half-Heusler ZnLiAs [F-43m]; r2SCAN; theoretical energy gap 1.23 eV [measured: band gap 1.51 eV (300 K, optical absorption edge)]